{"formula": "Ti2IrSi2", "sg": "Immm", "xc": "DFT (r2SCAN)", "cell volume per atom [Å³ per atom]": 15}
{"formula": "HfZrGe2O8", "sg": "I-4", "xc": "DFT (LDA)", "cell volume per atom [Å³ per atom]": 10}
{"formula": "tau-manganese aluminum", "sg": "P4/mmm, tetragonal", "case": "+1% uniaxial strain along [100]", "xc": "DFT (LDA)", "cell volume per atom [Å³ per atom]": 12}
{"formula": "WZ indium phosphide", "case": "-0.75% uniaxial strain along [1-100]", "measured": "unstrained InP (F-43m): volume 25.41 Å³/atom (diffraction)", "xc": "WC", "cell volume per atom [Å³ per atom]": 25}
{"formula": "Sr2AlNbO6 (strontium aluminum niobate)", "sg": "Fm-3m, cubic", "case": "+0.8% uniaxial strain along [110]", "xc": "DFT (r2SCAN)", "cell volume per atom [Å³ per atom]": 12}
{"formula": "Cd2Sn2AsP2Sb", "sg": "C2, monoclinic", "xc": "SG4", "cell volume per atom [Å³ per atom]": 28}
{"formula": "SnS2", "sg": "I4/mmm", "xc": "rVV10", "cell volume per atom [Å³ per atom]": 22}
{"formula": "PdTe2 (palladium ditelluride)", "sg": "Pnnm, orthorhombic", "measured": "PdTe2 (P-3m1): volume 23.90 Å³/atom (113 K, diffraction)", "xc": "DFT (PBEsol)", "cell volume per atom [Å³ per atom]": 25}
{"formula": "InBiO4", "sg": "Cmmm, orthorhombic", "case": "+0.75% biaxial strain in the (001) plane", "xc": "DFT (LDA)", "cell volume per atom [Å³ per atom]": 13}
{"formula": "anatase-type ZrO2", "sg": "I41/amd", "measured": "ZrO2 (P21/c): volume 11.88 Å³/atom (diffraction)", "xc": "DFT (PBEsol)", "cell volume per atom [Å³ per atom]": 14}
{"formula": "InGa2N2Sb", "sg": "Imm2", "xc": "hybrid DFT (HSE06)", "cell volume per atom [Å³ per atom]": 19}
{"formula": "Cs4Na2Li2TeSe3", "sg": "Fmm2, orthorhombic", "xc": "WC", "cell volume per atom [Å³ per atom]": 32}
{"formula": "SrSnSe2", "sg": "R-3m, rhombohedral", "xc": "PET-OMAD-S (machine-learned potential)", "cell volume per atom [Å³ per atom]": 28}
{"formula": "BeMg4SSe4", "sg": "R3m, rhombohedral", "xc": "DFT (r2SCAN)", "cell volume per atom [Å³ per atom]": 24}
{"formula": "C15 ZrCr2", "sg": "Fd-3m", "measured": "volume 15.65 Å³/atom (diffraction)", "xc": "DFT (LDA)", "cell volume per atom [Å³ per atom]": 14}
{"formula": "LaYGa2", "sg": "Amm2, orthorhombic", "xc": "SevenNet-l3i5 (machine-learned potential)", "cell volume per atom [Å³ per atom]": 26}
{"formula": "CuHg2GaS4", "sg": "I-4, tetragonal", "xc": "hybrid DFT (HSE06)", "cell volume per atom [Å³ per atom]": 22}
{"formula": "Ti2Au", "sg": "I4/mmm", "xc": "rMS-RPBEl", "cell volume per atom [Å³ per atom]": 17}
{"formula": "K4Li4TeSe3", "sg": "Pm", "xc": "DFT (r2SCAN)", "cell volume per atom [Å³ per atom]": 25}
{"formula": "HfNH", "sg": "F-43m, cubic", "xc": "AM05", "cell volume per atom [Å³ per atom]": 10}
{"formula": "RbCsSe", "sg": "P4/nmm, tetragonal", "xc": "AM05", "cell volume per atom [Å³ per atom]": 43}
{"formula": "Tl2PdF3Br", "sg": "Amm2", "xc": "r2SCAN+SOC", "cell volume per atom [Å³ per atom]": 22}
{"formula": "ordered InP0.5As0.5", "sg": "C2/m, monoclinic", "xc": "DFT (r2SCAN)", "cell volume per atom [Å³ per atom]": 27}
{"formula": "PtCu3", "sg": "Pm-3m, cubic", "case": "+1% uniaxial strain along [110]", "xc": "MEAM (force field)", "cell volume per atom [Å³ per atom]": 13}
{"formula": "CuInSSe", "sg": "I2_12_12_1, orthorhombic", "case": "-0.75% uniaxial strain along [001]", "xc": "B3PW91", "cell volume per atom [Å³ per atom]": 23}
{"formula": "ordered Al0.75Ga0.25O", "sg": "P1, triclinic", "xc": "DFT (PBEsol)", "cell volume per atom [Å³ per atom]": 15}
{"formula": "ScAuS2", "sg": "P3m1, trigonal", "xc": "AM05", "cell volume per atom [Å³ per atom]": 20}
{"formula": "MgTiPdIn", "sg": "P4mm", "xc": "vdW-DF", "cell volume per atom [Å³ per atom]": 19}
{"formula": "ScSe (scandium monoselenide)", "sg": "P6_3/mmc, hexagonal", "measured": "ScSe (Fm-3m): volume 20.09 Å³/atom (diffraction)", "xc": "hybrid DFT (HSE06)", "cell volume per atom [Å³ per atom]": 20}
{"formula": "SrCdZnSi2", "sg": "I-4m2, tetragonal", "xc": "WC", "cell volume per atom [Å³ per atom]": 20}
{"formula": "Sc4PdNi2Cu", "sg": "R-3m, rhombohedral", "case": "+1% biaxial strain in the (10-10) plane", "xc": "DFT (r2SCAN)", "cell volume per atom [Å³ per atom]": 17}
{"formula": "SrRhF6", "sg": "R-3", "xc": "DFT (r2SCAN)", "cell volume per atom [Å³ per atom]": 15}